Computed values

When PtNiCo2Si8 [No. 10] is calculated with DFT (PBEsol), the mean density of states in a window of roughly ±0.4 eV centred on EF is 0.211 states/eV per atom.
We ran DFT (PBE) on a neutral P interstitial (P_{i}) in AlGa5P3Sb3 [No. 156] (36-atom cell, chemical potentials of the pure elements) (remark: doubtful) and found that its E_f is 1.65 eV.
When a (10-10)-oriented Al6CuPt2 surface [No. 164] (t_film = 3.6 Å) is calculated with DFT (PBE), the surface energy per unit area is 1.47 J m⁻².
We ran HSE06@PBE on a (110) film of AlP (about 10 Å thick) and found that its CBM depth below vacuum is 4.52 eV.
In experiments on ScN (Fm-3m), the Debye temperature is 721 K. We ran DFT (PBE) on rock-salt ScN [Fm-3m] and found that its longitudinal sound speed in the polycrystalline material is 9.759 km s⁻¹, its polycrystalline shear wave velocity is 6.037 km s⁻¹ and its Debye characteristic temperature from elastic data is 879.0 K.
We ran DFT (PBEsol) on neutral H at an interstitial site (H_{i}) in WZrC [No. 156] (27-atom cell, chemical potentials of the pure elements) and found that its E_f is -0.88 eV.
We ran MACE-MPA-0+D3(BJ) (machine-learned potential) on a neutral Li interstitial in LiH [R-3m] (under -2.4% of biaxial strain in the (111) plane, 54-atom cell, H-rich) and found that its E_f is 2.84 eV.
We ran r2SCAN meta-GGA on a neutral Se-on-S antisite (site 2 of 2) in W3MoS2Se6 [Cm] (24-atom cell, from the pure elements) (remark: doubtful: it includes the strain energy of another functional's geometry) and found that its E_f is 0.42 eV.
We ran MACE-MPA-0 (machine-learned potential) on Pb substituting for Al (PbAl) in Al2CaSi2 [No. 164] (sublattice concentration 1/12) and found that its substitutional energy is 1.63 eV.
When a (100)-oriented RuAsN surface [No. 31] (t_film = 8.5 Å) is calculated with DFT (PBEsol), the mean density of states in a window of roughly ±0.2 eV centred on EF is 0.438 states/eV per atom.
We ran r2SCAN meta-GGA on Pt substituting for Ni (PtNi) in epsilon-FeSi-type NiSi (sublattice concentration 1/16) and found that its substitutional energy is 0.43 eV.
We ran DFT (PBEsol) on the (110) surface of ScInN2 [P4/mmm] (4.6 Å film) and found that its valence band maximum below the vacuum level is 3.85 eV.
As measured, undoped SiC (4H, P63mc) has a band gap of 3.2 eV (scanning tunnelling spectroscopy). When P substituting for Si (PSi) (site 2 of 5) in SiC [No. 156] (sublattice concentration 1/20) is calculated with DFT-LDA, the calculated largest Eg near the Fermi energy is 1.736 eV and the calculated occupied-unoccupied gap is 0.000 eV.
We ran DFT (PBEsol) on GaCdPt [No. 216] and found that its mean density of states in a window of roughly ±0.4 eV centred on EF is 0.411 states/eV per atom.
We ran PET-MAD-S 1.6 (machine-learned potential) on ZnHg2Te2S [No. 8] and found that its bulk modulus is 46 GPa.
When a (11-20)-oriented ordered In0.5Ga0.5P surface [No. 156] (t_film = 8.0 Å) is calculated with r2SCAN meta-GGA, the surface energy per unit area is 0.64 J m⁻².
We ran DFT (PBEsol) on a neutral Si vacancy (VSi) (7-fold site) in NiTiSi4 [No. 166] (calculated in a cell of 24 atoms) and found that its average outward displacement of the defect's nearest neighbors is -0.011 Å and its maximum host-atom displacement Δr_max is 0.089 Å.
When a (010)-oriented MoWGe2Si2 surface [No. 38] (t_film = 4.6 Å) is calculated with DFT (PBE), the surface energy per unit area is 1.81 J m⁻².
When B6N3AsP2 [P31m] is calculated with MACE-MPA-0 (machine-learned potential), the G_VRH is 91.81 GPa, the Hill-averaged Young's modulus is 238.9 GPa, the highest zone-center phonon frequency of the computed cell is 789.8 1/cm, the ΔE_mix vs. P3m1 B2NP and P3m1 B2NAs is -1.297 meV/atom, the VRH Poisson's ratio is 0.301 and the Vickers hardness HV from an empirical formula is 13.86 GPa.
We ran DFT (PBE) on a (0001) slab of Co2Fe3 (film thickness ~8 Å, {111}-oriented with respect to the parent cubic axes, Pt in place of the outermost Co) and found that its calculated band gap is 0.00 eV.
We ran MACE-MPA-0 (machine-learned potential) on TiRuO4 [P-421m] (remark: without LO-TO splitting) and found that its ω_max(Γ) is 678 1/cm.
We ran DFT (PBE) on a (100)-oriented VLaLiO4 surface [No. 129] (t_film = 5.7 Å) and found that its work function is 2.70 eV.
When a neutral P vacancy in In2AlPAs2 [Cm] (36-atom cell, from the pure elements) is calculated with r2SCAN meta-GGA (remark: doubtful: it includes the strain energy of another functional's geometry), the E_f is 3.38 eV.
As measured, undoped WS2 (2H, P63/mmc) has a band gap of 1.4 eV (bulk, indirect). We ran DFT (PBE) on P substituting for S in 2H-WS2 [P63/mmc] (1 in 16) and found that its calculated largest Eg near the Fermi energy is 0.706 eV and its calculated occupied-unoccupied gap is 0.000 eV.
When a sheet of MgSiTe3 [R3m] (2 layers) is calculated with rVV10, the cleaving energy is 0.39 J m⁻².
When a (11-20)-oriented TiSiC2 surface [No. 186] (t_film = 8.0 Å) is calculated with DFT (PBE), the valence band maximum below the vacuum level is 4.31 eV.
When ordered Hf0.5Zr0.5Mo2 [No. 216] is calculated with revPBE, the mean density of states in a window of roughly ±0.4 eV centred on EF is 0.591 states/eV per atom.
When Nb2TaSr3O9 [No. 164] is calculated with MACE-MPA-0 (machine-learned potential), the volume is 13.5 Å^3/atom.
When Si3Ge2Sn [No. 156] is calculated with DFT (PBEsol), the elastic modulus C33 is 155.0 GPa, the elastic modulus C44 is 42.33 GPa, the VRH Poisson's ratio is 0.232, the Vickers hardness HV from an empirical formula is 7.202 GPa, the longitudinal sound speed in the polycrystalline material is 5.733 km s⁻¹ and the polycrystalline shear wave velocity is 3.388 km s⁻¹.
When SnSe (orthorhombic (GeS-type, Pnma)) is measured, the ionisation energy is 4.92 eV ((100) face, XPS secondary cut-off). We ran optB88-vdW on an ultrathin sheet of alpha-SnSe (thickness of 2 layers) and found that its valence band maximum below the vacuum level is 4.59 eV.
When a (110) film of GeSe2 (about 7 Å thick) is calculated with DFT (PBEsol), the unit-cell parameter a is 6.621 Å, the lattice parameter b is 9.363 Å, the average nearest-neighbor distance is 2.433 Å and the thickness between the outermost atoms is 6.348 Å.
We ran PBE+D3(BJ) on ordered AlP0.5Sb0.5 [No. 156] and found that its calculated band gap is 0.32 eV.